HSE06 hybrid DFT predicts that Au$_{2}$GaMg (space group P4/mmm) (remark: without LO-TO splitting) has a highest-frequency Γ mode without LO–TO splitting of 229 cm^-1.
PET-OMat-S (machine-learned potential) gives MnAl2 (space group P4/mmm) (on the lattice of MnGa2) (remark: without LO-TO splitting) a highest-frequency Γ mode without LO–TO splitting of 384 cm^-1.
HSE06+D3(BJ) predicts that 3R-S$_{2}$Ta (space group R3m) (-1% uniaxial strain along [0001]) (remark: without LO-TO splitting) has a highest-frequency Γ mode without LO–TO splitting of 425 cm^-1. As measured, unstrained S2Ta (2H, P63/mmc) has a highest zone-centre phonon of 404 cm⁻¹ (single crystal, 300 K, Raman spectroscopy).
r2SCAN meta-GGA predicts that AgAl$_{2}$AsSe$_{2}$ (space group I$\bar{4}$m2) (remark: without LO-TO splitting) has a highest-frequency Γ mode without LO–TO splitting of 405 cm^-1.
r2SCAN meta-GGA predicts that Ge$_{3}$In$_{2}$O$_{12}$Rb$_{2}$Si (space group P1) (remark: without LO-TO splitting) has a highest-frequency Γ mode without LO–TO splitting of 966 cm^-1.
rVV10 predicts that V2Sn3S7Se3 (space group P3m1) (remark: without LO-TO splitting) has a highest-frequency Γ mode without LO–TO splitting of 348 cm^-1.
SevenNet-0 (machine-learned potential) predicts that B$_{2}$S$_{2}$Ti$_{3}$Zr (space group P3m1) (remark: without LO-TO splitting) has a highest-frequency Γ mode without LO–TO splitting of 522 cm^-1.
PBEsol+D3(BJ) predicts that SSe$_{2}$Sr$_{3}$ (space group Immm) (remark: without LO-TO splitting) has a highest-frequency Γ mode without LO–TO splitting of 216 cm^-1.
r2SCAN meta-GGA gives BrF$_{2}$Rb (space group P6$_{3}$/mmc) (remark: without LO-TO splitting) a highest-frequency Γ mode without LO–TO splitting of 504 cm^-1.
DFT (PBEsol) predicts that CdMg$_{2}$O$_{4}$Zn (space group P$\bar{4}$m2) (at 6 GPa) (remark: without LO-TO splitting) has a highest-frequency Γ mode without LO–TO splitting of 637 cm^-1.
DFT-LDA predicts that AuBa$_{2}$O$_{4}$Sc (space group P4/mmm) (on the lattice of Ba2ScAgO4) (remark: without LO-TO splitting) has a highest-frequency Γ mode without LO–TO splitting of 697 cm^-1.
SevenNet-0 (machine-learned potential) predicts that Ge$_{4}$S$_{2}$SeTe (space group P4mm) (remark: without LO-TO splitting) has a highest-frequency Γ mode without LO–TO splitting of 243 cm^-1.
DFT (PBEsol) gives MoNbPd$_{4}$ (space group Pmmm) (remark: without LO-TO splitting) a highest-frequency Γ mode without LO–TO splitting of 221 cm^-1.
PET-OMat-S (machine-learned potential) predicts that CePPd (space group P6$_{3}$/mmc) (remark: without LO-TO splitting) has a highest-frequency Γ mode without LO–TO splitting of 294 cm^-1.
DFT (PBEsol) gives LaSc3S4 (space group Pm-3m) (-1.5% biaxial strain in the (001) plane) (remark: without LO-TO splitting) a highest-frequency Γ mode without LO–TO splitting of 413 cm^-1.
r2SCAN meta-GGA gives AgCsRbSb (space group Ama2) (+3% biaxial strain in the (001) plane, other dimensions held) (remark: without LO-TO splitting) a highest-frequency Γ mode without LO–TO splitting of 176 cm^-1.
rVV10 gives 2H-TaTe2 (space group P63/mmc) (remark: without LO-TO splitting) a highest-frequency Γ mode without LO–TO splitting of 205 cm^-1.
HSE03 gives AgScZn$_{2}$ (space group Fm$\bar{3}$m) (remark: without LO-TO splitting) a highest-frequency Γ mode without LO–TO splitting of 242 cm^-1.
r2SCAN meta-GGA predicts that GaSb3N3As (space group P3m1) (remark: without LO-TO splitting) has a highest-frequency Γ mode without LO–TO splitting of 587 cm^-1.
r2SCAN meta-GGA gives Ta$_{2}$Zr$_{3}$ (space group Fmmm) (remark: without LO-TO splitting) a highest-frequency Γ mode without LO–TO splitting of 146 cm^-1.
r2SCAN meta-GGA gives Ca$_{2}$PbTe$_{3}$ (space group P$\bar{3}$m1) (remark: without LO-TO splitting) a highest-frequency Γ mode without LO–TO splitting of 215 cm^-1.
r2SCAN meta-GGA gives Fe5W3 (space group R32) (remark: without LO-TO splitting) a highest-frequency Γ mode without LO–TO splitting of 310 cm^-1.
HSE06 hybrid DFT predicts that MgPb$_{5}$SSe$_{5}$ (space group P2/m) (+1.5% biaxial strain in the (001) plane) (remark: without LO-TO splitting) has a highest-frequency Γ mode without LO–TO splitting of 205 cm^-1.
HSE06 hybrid DFT gives Rb4ClBr3 (space group Pm-3m) (+1.2% uniaxial strain along [110]) (remark: without LO-TO splitting) a highest-frequency Γ mode without LO–TO splitting of 92 cm^-1.